DFT results

crystal, space group, case, functional, remark, result, experimental value
rhombohedral Mg3 O4 Zn1, R-3m, -, r2SCAN, -, volume 9.4 Å³ per atom, -
orthorhombic Cu1 Mg2 O3, Immm, -, MACE-MPA-0 (machine-learned potential), without LO-TO splitting, highest Γ-point phonon frequency 793 cm⁻¹, -
spinel CdIn2O4, -, "+1.5% biaxial strain in (001), no Poisson relaxation", PBEsol, -, energy difference ΔE with respect to the unstrained lattice 4.465 meV per atom; mean in-plane normal stress in the tension-positive convention 4.242 GPa, -
trigonal Ag2 Co3 Cu1, P3m1, -, MACE-MPA-0 (machine-learned potential), -, G_Hill 47.97 GPa; VRH Young's modulus 127.9 GPa; second-order elastic constant C11 225.0 GPa; second-order elastic constant C12 120.6 GPa; second-order elastic constant C13 65.33 GPa; second-order elastic constant C33 205.2 GPa, -
tetragonal Bi1 La1 Mn1 O1, P4/nmm, at p = 4 GPa, r2SCAN, -, lattice parameter a 4.226 Å; lattice constant c 9.517 Å; calculated density 8.183 g/cc; mean nearest-neighbour distance 2.580 Å; mean Bi-site bond distance (CN = 4) 2.763 Å, -
GeSb2Te4, -, sheet, HSE06@PBE, doubtful, valence band maximum below the vacuum level 5.13 eV, -
tetragonal Br1 Cs1 F1, I4/mmm, -0.75% biaxial strain parallel to (001), PBEsol, -, computed minimum direct band gap 2.629 eV, -
monoclinic Ge9 Si3 Sn4, Cm, -, PBEsol, doubtful: it includes the strain energy of another functional's geometry, formation energy per atom 0.08 eV/atom, -
LuInO3, C2/m, -, HSE03, -, computed minimum direct band gap 3.988 eV, -
Mn2Ir4HgGe, R-3m, "+3% biaxial strain in the (0001) plane, other dimensions held", PBE, -, mean density of states in a window of roughly ±0.2 eV centred on EF 0.622 states/eV per atom; spin polarization around the Fermi energy 82.48 %; highest spin moment of any atom 3.542 μ_B; energy difference ΔE with respect to the unstrained lattice 36.84 meV per atom; mean in-plane normal stress in the tension-positive convention 12.07 GPa, -
Ta2Nb3N5, P-6m2, -0.8% biaxial strain in the (0001) plane, PET-OMat-S (machine-learned potential), -, volume 10.9 Å³ per atom, -
orthorhombic C1 Hf1 N4 Zr4, Imm2, -, PET-MAD-S 1.6 (machine-learned potential), -, volume 12.3 Å³ per atom, -
cubic Ni1 Si2, Fm-3m, [001] axis strained uniaxially by +1.5%, GFN1-xTB (tight binding), without LO-TO splitting, highest Γ-point phonon frequency 198 cm⁻¹, -
trigonal Pb1 Si5, P3m1, [0001] axis strained uniaxially by +2.4%, MACE-MPA-0 (machine-learned potential), -, energy difference ΔE with respect to the unstrained lattice 3.964 meV per atom; uniaxial stress (tension positive) 2.210 GPa, -
tetragonal Ba1 Ca1 O6 Sn2, P4/mmm, -, rigid-ion Morse (force field), -, G_Hill 89.57 GPa; VRH Young's modulus 225.5 GPa; second-order elastic constant C11 283.0 GPa; second-order elastic constant C12 96.56 GPa; second-order elastic constant C13 89.28 GPa; second-order elastic constant C33 286.3 GPa, -
B1 CrN, -, -, PBE, not the ground state, volume 8.9 Å³ per atom, volume = 8.92 Å³/atom (diffraction)
HfNF, P-1, -, PBE, -, volume 13.8 Å³ per atom, -
trigonal Mo1 S1 Se1, P-3m1, [0001] axis strained uniaxially by +4.5%, PBE+D3(BJ), -, lattice parameter a 3.207 Å; lattice constant c 12.97 Å; calculated density 5.950 g/cc; mean nearest-neighbour distance 2.447 Å; minimum distance from Mo to its nearest neighbors 2.407 Å; distance from molybdenum to the furthest atom in its first coordination sphere 2.526 Å, -
orthorhombic Li3 Se2 Ta1 Te2, Cmm2, -, PET-OMat-S (machine-learned potential), -, G_Hill 4.50 GPa; VRH Young's modulus 11.47 GPa; νH 0.275; polycrystalline longitudinal sound velocity 1.962 km/s; S-wave velocity of the polycrystalline material 1.092 km/s; θD from elastic constants 111.9 K, -
Cl2 P2 Ti1 Zr1, -, sheet, MS2, -, computed energy gap 1.88 eV, -
tetragonal Ba1 Mn1 Sb2, I4/mmm, [110] axis strained uniaxially by +0.75%, r2SCAN, -, mean transverse strain ε_trans -0.198 %, -
tetragonal Cd1 Mo1 O6 Te1, P-42_1m, "+2% biaxial strain in (001), no Poisson relaxation", PBE+D3(BJ), -, mean nearest-neighbour distance 1.878 Å; minimum distance from Mo to its nearest neighbors 1.722 Å; distance from molybdenum to the furthest atom in its first coordination sphere 1.881 Å, -
tetragonal O6 Pb2 Sc1 Ta1, P4/mmm, -, PBEsol, -, volume 13.3 Å³ per atom, -
cubic ZrN, -, -, PBE, without LO-TO splitting, highest Γ-point phonon frequency 478 cm⁻¹, -
Co4HfZrSi4, C2/m, -, PBE, -, mean density of states in a window of roughly ±0.2 eV centred on EF 0.514 states/eV per atom, -
Co3Cu2, C2/m, -, AM05, -, mean density of states in a window of roughly ±0.2 eV centred on EF 1.087 states/eV per atom; spin polarization around the Fermi energy -68.41 %; highest spin moment of any atom 1.542 μ_B, -
cubic Ga2 Pb1, Fd-3m, -, PET-OMat-S (machine-learned potential), -, bulk modulus B 37 GPa, -
hexagonal Ge2 Ni6 P1, P-62m, at p = 4 GPa, PBE, -, computed energy gap 0.00 eV, -
hexagonal Mo1 Te4 W1, P-6m2, -1.5% biaxial strain parallel to (0001), rev-vdW-DF2, -, volume 25.1 Å³ per atom, -
zincblende CdSe, -, +2% biaxial strain parallel to (001), PBE, -, computed energy gap 0.37 eV, "unstrained CdSe (sphalerite, F-43m): band gap = 1.7 eV (300 K, direct)"
cotunnite PbF2, -, -, LDA, doubtful, orientationally averaged effective hole mass (harmonic average) 1.850 m0, -
tetragonal O8 Rb3 Ta1, I-42m, "+2.4% strain along [100], no Poisson relaxation", AM05, -, computed minimum direct band gap 3.545 eV, -